We ran SevenNet-0 (machine-learned potential) on IrMoO5 (space group Amm2) (+0.8% biaxial strain in the (001) plane) and found that its strain energy E_s is 2.278 meV/atom and its half-trace of the in-plane stress tensor (compression negative) is 3.236 GPa.

When CdTeMoO6 (space group P-421m) (+2.4% biaxial strain in the (001) plane) is calculated with PET-OMat-S+D3(BJ) (machine-learned potential), the mean atomic volume is 14.7 Å^3/atom. As measured, unstrained CdTeMoO6 (P-421m) has a volume of 14.07 Å³/atom (293 K, diffraction).

We ran PBE+D4 on LiHgB2C2 (space group P-3m1, trigonal) (6 GPa) and found that its D(E) averaged from about 0.2 eV below to about 0.2 eV above E_F is 0.239 states/eV per atom.

When NiCo2Te4 (space group Fd-3m, cubic) is calculated with PBEsol, the incompressibility is 102 GPa.

When ZnLa2TiO6 (space group R-3, rhombohedral) is calculated with HSE06, the calculated minimum direct energy gap is 4.740 eV. As measured, ZnLa2TiO6 (P21/c) has a band gap of 3.9 eV (powder, diffuse reflectance).

When GaAl2InO6 (space group R3, rhombohedral) ([1-100]–[0001] shear strain: +1.5%) is calculated with PBEsol+D3, the calculated VBM–CBM gap is 3.18 eV.

When MgZn3S2Se2 (space group P3m1, trigonal) (2 GPa) is calculated with PBEsol, the direction-averaged hole mass m_h (harmonic mean) is 0.339 m₀.

We ran PBE on InGa2PAs2 (space group P3m1, trigonal) and found that its mean atomic volume is 24.6 Å^3/atom.

When ScNbNi2 (space group Pm, monoclinic) (-1.2% [100] uniaxial strain) is calculated with PET-OMat-S (machine-learned potential), the mean atomic volume is 15.3 Å^3/atom.

When SnSi3O8 (space group Immm, orthorhombic) is calculated with r2SCAN, the direction-averaged hole mass m_h (harmonic mean) is 1.352 m₀, the Voigt–Reuss–Hill shear modulus is 162.0 GPa and the Young's modulus (Voigt–Reuss–Hill average) is 405.6 GPa.

When ZrPt6Si6 (space group P6/mmm) is calculated with r2SCAN, the D(E) averaged from about 0.4 eV below to about 0.4 eV above E_F is 0.457 states/eV per atom.

We ran HSEsol on a freestanding sheet of CdSe (remark: doubtful) and found that its E_vac − E_VBM is 5.99 eV.

We ran SevenNet-l3i5 (machine-learned potential) on Fe7PtPd6 (space group P4/mmm, tetragonal) (+0.75% (001) biaxial strain) and found that its strain energy E_s is 0.638 meV/atom and its half-trace of the in-plane stress tensor (compression negative) is 0.972 GPa.

When cubic SrHfO3 (space group Pm-3m, cubic) is calculated with r2SCAN, the volumetric mass density is 7.537 g cm⁻³, the ⟨d_NN⟩ is 2.223 angstrom, the a is 4.106 angstrom and the average Hf-site bond length (6 nearest neighbors) is 2.053 angstrom. Measurements on SrHfO3 (Pm-3m) find a = 4.08 Å (E2_1 (perovskite type)). Measurements on SrHfO3 (perovskite) find a density of 7.74 g/cm³ (from unit-cell volume).

When Ga3NPAs (space group P3m1) (on the lattice of Al3NPAs) is calculated with PET-OMAD-S (machine-learned potential), the elastic constant C44 is 38.50 GPa, the VRH Poisson's ratio is 0.303, the v_L (polycrystal) is 5.412 km/s, the transverse wave speed c_T in a polycrystalline solid is 2.874 km/s and the Debye temperature derived from elastic moduli is 368.2 K.

We ran r2SCAN on Ba2Sn2O5Te (space group I422, tetragonal) (2 GPa) and found that its mean atomic volume is 17.5 Å^3/atom.

When hexagonal YSi2 is calculated with PBEsol, the a is 4.070 angstrom, the lattice parameter c is 3.889 angstrom, the volumetric mass density is 4.319 g cm⁻³, the ⟨d_NN⟩ is 2.583 angstrom, the shortest Y–neighbor distance in the first coordination shell is 3.050 angstrom and the d_max from Y to its first coordination shell is 3.050 angstrom. As measured, YSi2 (P6/mmm) has a = 3.83, c = 4.14 Å (diffraction) and a density of 4.265 g/cm³ (hexagonal, X-ray).

When V2NbMoO8 (space group Cmmm, orthorhombic) (-0.8% [001] uniaxial strain) is calculated with PBEsol, the D(E) averaged from about 0.4 eV below to about 0.4 eV above E_F is 0.497 states/eV per atom, the spin polarisation near the Fermi level is 37.01 %, the maximum atom-resolved spin moment is 1.242 Bohr magnetons, the strain energy E_s is 0.685 meV/atom and the longitudinal stress in uniaxial tension (+) or compression (−) is -2.075 GPa.

When PdNi3Ge2Si2 (space group Pm) (+2% uniaxial strain along [001]) is calculated with PBEsol, the calculated VBM–CBM gap is 0.00 eV.

We ran PBE on AgWO3 (space group Pm-3m) and found that its incompressibility is 224 GPa.

When TaS2 (space group R-3m) (-0.5% biaxial strain in the (0001) plane) is calculated with vdW-DF-C09, the calculated VBM–CBM gap is 0.00 eV.

When ilmenite NaBiO3 (space group R-3) is calculated with SevenNet-0 (machine-learned potential), the ΔE (vs. R-3c phase) is -82.44 meV/atom.

When CdZnGa4O8 (space group C2/m, monoclinic) (-1% (001) biaxial strain) is calculated with PBE, the strain energy E_s is 2.310 meV/atom and the half-trace of the in-plane stress tensor (compression negative) is -3.057 GPa.

We ran PBEsol on TaWGe2Si2 (space group Amm2, orthorhombic) and found that its D(E) averaged from about 0.2 eV below to about 0.2 eV above E_F is 0.248 states/eV per atom.

We ran GFN1-xTB (tight binding) on In4PAs3 (space group Cm, monoclinic) and found that its mean atomic volume is 27.7 Å^3/atom.

When hexagonal SrMnO3 (space group P63/mmc, hexagonal) (+2.4% strain along [1-100], no Poisson relaxation) is calculated with PBEsol (remark: not the ground state), the maximum atom-resolved spin moment is 2.651 Bohr magnetons, the strain energy E_s is 4.467 meV/atom and the longitudinal stress in uniaxial tension (+) or compression (−) is 5.371 GPa. Experimentally, unstrained SrMnO3 (cubic, Pm-3m) has an ordered moment of 2.6 μB (for Mn, 77 K).

We ran r2SCAN on anhydrite (CaSO4) (space group Cmcm) (-1.6% biaxial strain in the (001) plane) and found that its average electron effective mass is 0.52 m₀.

When BiSc2Ga3N6 (space group P3m1, trigonal) is calculated with PBEsol, the direction-averaged hole mass m_h (harmonic mean) is 0.522 m₀.

When InAlSb2 (space group P-4m2) is calculated with PBE, the calculated VBM–CBM gap is 0.27 eV.

When Sc2InN3 (space group C2/m) (C2/m order with 50% unlike pairs) is calculated with MACE-MPA-0 (machine-learned potential), the mean atomic volume is 11.9 Å^3/atom.

We ran GFN1-xTB (tight binding) on WMoS4 (space group R3m, rhombohedral) (remark: doubtful: it relaxed to a cell whose proportions differ from the given one's by over 8%) and found that its average electron effective mass is 0.86 m₀.

We ran PBEsol on rutile (TiO2) (remark: doubtful) and found that its average electron effective mass is 0.86 m₀. In the lab, TiO2 (anatase, I41/amd) shows an electron mass of 1 m_e (smallest effective mass, slightly oxygen-deficient).